Simulation summary

Crystal, Symmetry, System, lab value, Functional, Remark, Result
La4GaSn3, Pmm2, "lead replacing tin (site 2 of 3), 1/12 substitution", -, r²SCAN+SOC, -, density of states within about 0.4 eV of the Fermi energy 0.776 states/eV per atom
Y2PdAu3Zn10, Cm, -, -, DFT-PBEsol, -, calculated band gap Eg 0.00 eV
Ta4C2SbAs(11-20) surface, P-6m2, 8.3 Å slab, -, DFT-PBEsol, -, surface formation energy 2.40 J/m²
TiPt2S2Se4, P-3m1, "neutral titanium vacancy, vs. pure elements, 36 atoms/cell", -, BEEF-vdW, doubtful: it relaxed to a cell whose proportions differ from the given one's by over 8%, energy of formation 6.64 eV
GaSF, Pnnm, "As substituting for S, 1 in 8", -, DFT (LDA), -, net spin magnetic moment per cell 1 μ_B; largest local spin magnetic moment μ_spin 0.307 μ_B
Cr3GaC2, P63/mmc, "neutral Cr vacancy (6-fold site), 48-atom cell, from the pure elements", -, DFT-r2SCAN, -, energy of formation 2.68 eV
Ta4AlC3 MAX phase, -, "germanium replacing carbon (site 1 of 2), 16.7% Ge substitution", -, M11-L, -, density of states within about 0.4 eV of the Fermi energy 0.452 states/eV per atom
CaCu2GeSe4, I-42m, "(100) surface, 6.1 Å film", -, HSE12s, -, calculated minimum vertical band gap 1.993 eV
HfPd4Au4(110) surface, I4/mmm, 12.2 Å slab, -, vdW-DF3-opt2, -, E_vac − EF 5.16 eV
PdRhNi2AsP, P4mm, -, -, DFT-r2SCAN, -, elastic constant C33 346.8 GPa; elastic constant C44 26.95 GPa; formation energy referenced to the P4mm phases of Rh2Ni2AsP and Pd2Ni2AsP 10.90 meV/atom; Voigt-Reuss-Hill Poisson ratio ν_VRH 0.408
Sc4CuC2Sb, P-6m2, "indium replacing antimony, 1/4 substitution", -, DFT (LDA), doubtful: it includes the strain energy of another functional's geometry, substitution energy E_sub 0.59 eV
MnTa2F12, P-1, -, -, r²SCAN+rVV10, -, formation energy -3.41 eV/atom
In3AlSb4, Amm2, "neutral indium vacancy (site 2 of 2), vs. pure elements, 32 atoms/cell", -, MACE-MPA-0 (machine-learned potential), -, energy of formation 1.33 eV
Ga3NP2, Imm2, -, -, DFT-PBEsol, -, formation energy -0.34 eV/atom
K3NaAu2As2, Pm, -, -, PBE0, -, calculated band gap Eg 1.95 eV
Mg3Cd3Zn2O8, Amm2, -, -, DFT-HSE06, -, calculated widest band gap in the vicinity of the Fermi level 2.016 eV; calculated electronic gap between occupied and empty levels 2.016 eV
Ca2SnTe3(11-20) surface, P-3m1, 13.4 Å slab, -, r²SCAN+SOC, -, CBM depth below vacuum 3.05 eV
CsBF4(010) surface, Pnma, 8.7 Å slab, -, DFT-r2SCAN, -, calculated band gap Eg 8.04 eV
CsCl-type HfRu, -, -, volume 16.77 Å³/atom (diffraction), SevenNet-l3i5 (machine-learned potential), -, volume per atom 17.1 Å3/atom
In2AsSb(110) surface, I-42d, 11.2 Å slab, -, MS-B86bl, -, CBM depth below vacuum 3.91 eV
Ru2PtCuAl2, Cmmm, "neutral aluminum vacancy, supercell of 24 atoms", -, r²SCAN+SOC, -, density of states within about 0.4 eV of the Fermi energy 0.885 states/eV per atom
Y6Ga2Al, P-62m, "neutral aluminum on the yttrium site (11-fold site), vs. pure elements, 27 atoms/cell", -, SOGGA, doubtful: it includes the strain energy of another functional's geometry, energy of formation 0.81 eV
Mo6Ag(010) surface, Fmmm, 10.9 Å slab, -, EAM (force field), -, surface formation energy 1.91 J/m²
wurtz-stannite Cu2CdSiS4, -, "bromine replacing sulfur (site 2 of 3), 1/16 substitution", -, PET-OMat-S (machine-learned potential), -, substitution energy E_sub 1.13 eV
CoNiSi(110) surface, Pnma, 7.3 Å slab, -, DFT-PBEsol, -, surface formation energy 2.69 J/m²
CuBSe2, Pna21, "(010) surface, 11.0 Å film", -, DFT-HSE06, -, CBM depth below vacuum 3.19 eV
full-Heusler TiFe2Si, -, -, -, DFT-r2SCAN, -, volume per atom 11.2 Å3/atom
MnFeS3(010) surface, P21/m, 4.8 Å slab, -, DFT (LDA), doubtful, density of states within about 0.2 eV of the Fermi energy 0.566 states/eV per atom; electron spin polarization in an energy window around EF -14.07 %; largest local spin magnetic moment μ_spin 1.780 μ_B
HfTi2VSi8, P1, "neutral titanium vacancy (site 2 of 2), vs. pure elements, 36 atoms/cell", -, DFT-PBEsol, -, energy of formation 2.41 eV
BeHgS2(100) surface, Pmn21, 7.4 Å slab, -, r²SCAN+SOC, doubtful: it includes the strain energy of another functional's geometry, surface formation energy 0.29 J/m²
Mg5Bi(10-10) surface, P-62m, 9.6 Å slab, -, DFT-HSE06, doubtful, density of states within about 0.2 eV of the Fermi energy 0.396 states/eV per atom
MgCd4SeTe4, Cm, -, -, DFT-HSE06, -, calculated widest band gap in the vicinity of the Fermi level 1.791 eV; calculated electronic gap between occupied and empty levels 1.791 eV